Calculated properties

A (0 1 0) slab of LaScNiS3 (P21/m) (9.3 Å thick film) was studied in r2SCAN, where its specific surface energy equals 1.01 J m⁻².
Within HSE06, cubic V3Si is found to have a mean atomic volume of 12.7 Å3/atom. Experimentally, it has a volume of 13.24 Å³/atom (diffraction).
Boron-site aluminum (site 3 of 5) in B5N3As2 (Cm) (doped with 20% aluminum) was studied in HSE06, where its calculated energy gap between occupied and unoccupied states equals 0.000 eV.
Sr2NH (Fd-3m) was studied in r2SCAN, where its unit-cell parameter a equals 10.81 Å, its D_calc equals 4.000 g/cm^3, its mean nearest-neighbour (NN) spacing equals 2.650 Å and its avg. distance from Sr to its 6 NNs equals 2.708 Å.
Within SCAN+rVV10, Lu substituting for Zr in ZrS (P4/nmm) (1 in 16) (remark: doubtful: it includes the strain energy of another functional's geometry) is found to have a substitutional energy of -0.61 eV.
Within PBEsol, a neutral phosphorus vacancy (site 3 of 4) in In2AlP2As (Cm) (36 atoms per supercell, pure elements as reference) (remark: doubtful) is found to have a formation energy E_f of 2.44 eV.
Mn substituting for Re in BaReF6 (R-3m) (1 in 8) was studied in PBEsol, where its net spin magnetization integrated over the cell equals 24 Bohr magnetons and its largest local spin magnetic moment μ_spin equals 2.515 Bohr magnetons.
Within HSE06, a (0 0 1) slab of scheelite GdVO4 (5.6 Å thick film) is found to have a calculated band gap of 4.75 eV.
Within MACE-MPA-0 (machine-learned potential), the (001) surface of Au5Zn2Ga2 (C2/m) (10.5 Å film) is found to have a specific surface energy of 0.47 J m⁻².
Within PBEsol, a (1 0 0) slab of Ti2VSi2Ge (Cmmm) (10.6 Å thick film) is found to have a density of states within about 0.2 eV of the Fermi energy of 0.682 states/eV per atom.
Within r2SCAN, the (110) surface of V4Ru3Co (P4/mmm) (4.2 Å film) (remark: doubtful) is found to have a work function φ of 4.53 eV.
Within r²SCAN-L, AgCu9 (Pmmm) (remark: doubtful: it includes the strain energy of another functional's geometry) is found to have a ΔH_f of 0.04 eV per atom.